DFT results

NdSbTe (#129) by linear response in PBEsol → electron-phonon interaction constant λ 0.26
Ga3K2 (#139) by HSE06 → computed bandgap 0.7 eV
FeY2C4 (#72) by r2SCAN+rVV10 → elastic bulk modulus 156 GPa, modulus of elasticity in shear 71 GPa, elastic modulus (E) 184 GPa
Sn4PtCs (#140) by r²SCAN → net spin moment 0.0 Bohr magnetons per atom
cubic Sc2O3 (Ia-3) by r²SCAN → mean atomic volume 12 Å³ per atom; vs observed: volume 11.80 Å³/atom (diffraction)
AuTlS2 (#15) by HSE06 → computed minimum direct band gap 1.33 eV
KO3 (#44) by HSE06 → mean atomic volume 19 Å³ per atom; vs observed: KO3 (I4/mcm): volume 16.64 Å³/atom (253 K, diffraction)
Co2Gd2GeC (#71) by r²SCAN → mass density 8.36 g cm⁻³, energy above the convex hull of competing phases 63 meV per atom, atomization energy per atom 5.26 eV per atom, density of states at the Fermi level 0.54 per eV per atom